First-principles data

* NaMg4Sc (F-43m): SevenNet-0 (machine-learned potential) longitudinal wave velocity of the polycrystalline aggregate 5.476 km/s, S-wave velocity of the polycrystalline material 2.762 km/s, Debye temperature derived from elastic moduli 313.4 K
* L12 LuAl<sub>3</sub>, at the lattice parameters of LuGa<sub>3</sub>: PET-OMAD-S (machine-learned potential) longitudinal wave velocity of the polycrystalline aggregate 5.033 km/s, S-wave velocity of the polycrystalline material 3.087 km/s, Debye temperature derived from elastic moduli 388.3 K
* β-HgS (F-43m): PBEsol longitudinal wave velocity of the polycrystalline aggregate 3.271 km/s, S-wave velocity of the polycrystalline material 1.435 km/s, Debye temperature derived from elastic moduli 163.8 K; vs experiment: HgS (cinnabar, P3121): longitudinal speed of sound 2.4 km/s, transverse speed of sound 1.27 km/s; HgS (phase not stated): Debye temperature 152 K (calorimetric, extrapolated to 0 K)
* CuAl<sub>2</sub>Se<sub>4</sub> (Fd-3m): SevenNet-l3i5 (machine-learned potential) longitudinal wave velocity of the polycrystalline aggregate 4.475 km/s, S-wave velocity of the polycrystalline material 2.066 km/s, Debye temperature derived from elastic moduli 251.3 K
* B1 CaTe: PET-OMat-S (machine-learned potential) longitudinal wave velocity of the polycrystalline aggregate 4.058 km/s, S-wave velocity of the polycrystalline material 2.353 km/s, Debye temperature derived from elastic moduli 243.0 K
* Cu (Fm-3m): EAM (force field) longitudinal wave velocity of the polycrystalline aggregate 4.753 km/s, S-wave velocity of the polycrystalline material 2.317 km/s, Debye temperature derived from elastic moduli 340.2 K; vs experiment: longitudinal speed of sound 4660 m/s, or 4.66 km/s (sheet, grade M-1, acoustic wave velocities), transverse speed of sound 2.27 km/s (298 K), Debye temperature 315 K (3-layer polytype, calorimetric, fitted where Cm = half of 3R)
* cubic GeTe (Fm-3m): PET-OMAD-S (machine-learned potential) longitudinal wave velocity of the polycrystalline aggregate 3.829 km/s, S-wave velocity of the polycrystalline material 2.206 km/s, Debye temperature derived from elastic moduli 247.2 K; vs experiment: GeTe (R3m): longitudinal speed of sound 2.98 km/s (polycrystal, 300 K, resonant ultrasound), transverse speed of sound 1.8 km/s (polycrystal, resonant ultrasound spectroscopy), Debye temperature 166 K (calorimetric, from liquid-helium-range heat capacity)
* Co<sub>2</sub>Li<sub>11</sub> (I-43m): SevenNet-l3i5 (machine-learned potential) (remark: not the ground state) longitudinal wave velocity of the polycrystalline aggregate 5.312 km/s, S-wave velocity of the polycrystalline material 3.079 km/s, Debye temperature derived from elastic moduli 399.9 K
* alpha-W: GFN1-xTB (tight binding) longitudinal wave velocity of the polycrystalline aggregate 5.163 km/s, S-wave velocity of the polycrystalline material 2.833 km/s, Debye temperature derived from elastic moduli 365.1 K; vs experiment: longitudinal speed of sound 5220 m/s (298 K, annealed), transverse speed of sound 2.9 km/s, Debye temperature 312 K (298 K)
* rock-salt InN (Fm-3m): GFN1-xTB (tight binding) longitudinal wave velocity of the polycrystalline aggregate 5.472 km/s, S-wave velocity of the polycrystalline material 3.129 km/s, Debye temperature derived from elastic moduli 426.0 K; vs experiment: InN (P63mc): Debye temperature 660 K (298 K)
* W3Pt (Pm-3m): SevenNet-l3i5 (machine-learned potential) longitudinal wave velocity of the polycrystalline aggregate 4.477 km/s, S-wave velocity of the polycrystalline material 1.826 km/s, Debye temperature derived from elastic moduli 244.4 K
* Ba<sub>2</sub>LaSbO<sub>6</sub> (Fm-3m): MACE-MPA-0+D3(BJ) (machine-learned potential) longitudinal wave velocity of the polycrystalline aggregate 5.526 km/s, S-wave velocity of the polycrystalline material 2.932 km/s, Debye temperature derived from elastic moduli 384.1 K
* Al<sub>3</sub>Ag (Pm-3m), at the lattice parameters of Pt<sub>3</sub>Ag: MACE-MPA-0 (machine-learned potential) longitudinal wave velocity of the polycrystalline aggregate 5.140 km/s, S-wave velocity of the polycrystalline material 1.841 km/s, Debye temperature derived from elastic moduli 247.6 K
* half-Heusler LiZnN: MACE-MPA-0 (machine-learned potential) longitudinal wave velocity of the polycrystalline aggregate 6.858 km/s, S-wave velocity of the polycrystalline material 4.077 km/s, Debye temperature derived from elastic moduli 627.1 K
* Ni (Fd-3m): r2SCAN (remark: doubtful) longitudinal wave velocity of the polycrystalline aggregate 5.939 km/s, S-wave velocity of the polycrystalline material 3.205 km/s, Debye temperature derived from elastic moduli 476.6 K; vs experiment: Ni (Fm-3m): longitudinal speed of sound 6040 m/s (298 K), transverse speed of sound 3.016 km/s (298 K, quasi-isotropic), Debye temperature 450 K (low-temperature value)
* CsRbSnI<sub>6</sub> (F-43m): optB88-vdW (remark: doubtful) longitudinal wave velocity of the polycrystalline aggregate 2.162 km/s, S-wave velocity of the polycrystalline material 0.949 km/s, Debye temperature derived from elastic moduli 90.69 K
* c-HfO<sub>2</sub>: PET-OMat-S (machine-learned potential) longitudinal wave velocity of the polycrystalline aggregate 6.126 km/s, S-wave velocity of the polycrystalline material 3.294 km/s, Debye temperature derived from elastic moduli 494.3 K; vs experiment: HfO2 (P21/c): Debye temperature 484 K (polycrystal, from elastic constants, from sonic-resonance elastic moduli)